DFT results

Formula & Space group & System & experimental value & Method & Remark & Result \\
\hline
δ-NbNi₃ (100) surface & - & 4.3 Å film & - & PBE & - & mean distance to the nearest neighbour 2.453 Å; distance between the film's outermost nuclei 2.147 Å; shortest distance between two atoms 2.446 Å \\
Pt3Te2 & I4/mmm & sheet, 4 layers & - & PBE+D3(BJ) & doubtful & density of states within about 0.2 eV of the Fermi level 0.437 states/eV per atom \\
ordered Ge₀.₅Si₀.₅C & P6̄m2 & - & - & rVV10 & - & calculated widest gap near the Fermi level 1.528 eV; calculated gap between filled and empty levels 1.528 eV \\
SSeW & P3̄m1 & - & SSeW (P3m1): optical gap = 1.84 eV (film, 1 layer, photoluminescence band centre) & PBE & - & calculated widest gap near the Fermi level 0.736 eV; calculated gap between filled and empty levels 0.736 eV \\
NbO₆Sr₂Ti & P4/mmm & neutral oxygen vacancy (VO) (next to 1 Nb and 1 Ti), 30-atom cell, from the pure elements & - & PBE & doubtful: it includes the strain energy of another functional's geometry & defect formation energy 6.02 eV \\
ordered GaSb₀.₇₅P₀.₂₅ & P4̄3m & - & - & LDA & - & density of states within about 0.4 eV of the Fermi level 0.048 states/eV per atom \\
ordered Si₀.₅Ge₀.₃₇₅Sn₀.₁₂₅ & R3m & neutral silicon-on-germanium antisite (SiGe) (site 2 of 3), 32-atom cell & - & GLLB-SC & - & calculated widest gap near the Fermi level 0.418 eV; calculated gap between filled and empty levels 0.418 eV \\
O₂Si & C2 & - & - & PBE & - & lattice constant a 7.664 Å; lattice constant b 12.07 Å; lattice constant c 4.963 Å \\
tetragonal FeTe & P4/nmm & 2D form, 2 layers & - & LDA & - & net moment 0.99 μB/atom \\
scotlandite (O₃PbS) & - & (010) facet, 5.3 Å film & - & PET-OMat-S (machine-learned potential) & - & surface energy 0.26 J/m2 \\
Ga₄SSe₂Te & P3m1 & - & - & PBE+D3(BJ) & - & lattice constant a 3.813 Å; lattice constant c 15.90 Å; density 4.949 g/cm³; mean distance to the nearest neighbour 2.467 Å; mean distance from Se to its 3 nearest neighbours 2.487 Å; mean distance from S to its 3 nearest neighbours 2.412 Å \\
L12 Fe₃Pt (111) surface & - & 8.5 Å film & - & PBE & - & net moment 2.18 μB/atom \\
ordered Hf₀.₅Zr₀.₅Se₂ & C2/m & 2D form, 2 layers & - & LDA & - & ionization energy 5.75 eV \\
ordered AlSe₀.₅S₀.₅ & P6₃mc & 2D form, 3 layers & - & r2SCAN+D4 & doubtful & mean electron mass 0.52 m_e \\
Al₄GaIn₂O₁₂Sc & P1 & - & - & PBEsol & doubtful: it relaxed to a cell whose proportions differ from the given one's by over 8% & energy of formation -2.51 eV/atom \\
GeLi₂O₆Te & R3 & - & band gap = 4.65 eV (powder, diffuse reflectance) & PBEsol & - & calculated band gap 3.21 eV \\
GeNi₃Si₂ & Pmmn & - & - & MACE-MPA-0 (machine-learned potential) & without LO-TO splitting & top optical phonon 335 cm-1 \\
ordered Ba₀.₅Ca₀.₅F₂ & R3̄m & - & - & PBE & - & calculated band gap 6.34 eV \\
AgFSSr (100) surface & P4/nmm & 4.0 Å film & - & HSE06@PBE & - & calculated smallest direct gap 2.275 eV \\
CdCu₂S₂SnTe₂ & Fmm2 & - & - & PBEsol & - & energy of formation -0.26 eV/atom \\
Na₂O₄TaZn & P6̄m2 & neutral tantalum vacancy (VTa), 32-atom cell & - & r2SCAN & - & density of states within about 0.4 eV of the Fermi level 0.172 states/eV per atom \\
N₄OSTi₄ & Cm & - & - & PBE & - & mean electronic relative permittivity 6.918 \\
ordered Si₁.₅Ge₀.₅C & Pmm2 & - & - & PBE & - & density of states within about 0.4 eV of the Fermi level 0.130 states/eV per atom \\
CaPbTe2 & R-3m & - & - & PET-OMat-S (machine-learned potential) & - & shear modulus (Hill average) 21.20 GPa; Young's modulus (Hill average) 53.38 GPa; elastic constant C11 61.77 GPa; elastic constant C12 19.00 GPa; elastic constant C13 28.14 GPa; elastic constant C33 58.44 GPa \\
TiO2 & Pnma & (001) surface, 13.5 Å film & TiO2 (P42/mnm): ionisation energy = 7.36 eV (single crystal, (001) face, photoelectron spectroscopy) & PBE & - & ionization energy 6.63 eV \\
SbVSe4 & Imma & - & - & SevenNet-l3i5 (machine-learned potential) & - & lowest optical phonon at the zone centre (negative if imaginary) -112.1 cm⁻¹ \\
CN₄Si₂ (100) surface & Aea2 & 8.3 Å film & - & PBEsol & - & electron affinity 2.95 eV \\
GeNiPd (100) surface & Pmn2₁ & 3.9 Å film & - & PBEsol & - & mean distance to the nearest neighbour 2.411 Å; distance between the film's outermost nuclei 2.712 Å; shortest distance between two atoms 2.314 Å \\
ordered GaSe₀.₆₂₅S₀.₃₇₅ & P3m1 & - & - & HSE06 & - & calculated widest gap near the Fermi level 1.915 eV; calculated gap between filled and empty levels 1.915 eV \\
C & R3̄m & 2D form, 1 layer & C (graphene, P63/mmc): work function = 4.34 eV (monolayer, film) & r2SCAN & doubtful & work function 4.28 eV \\
In3Al5P8 & Cm & Hg substituting for Al (site 4 of 5), 1 in 10 & - & LDA & doubtful: it includes the strain energy of another functional's geometry & substitution energy 2.20 eV \\
ordered PbS₀.₅Se₀.₅ (112̄0) surface & R3̄m & 6.5 Å film & - & PBE & - & work function 4.35 eV \\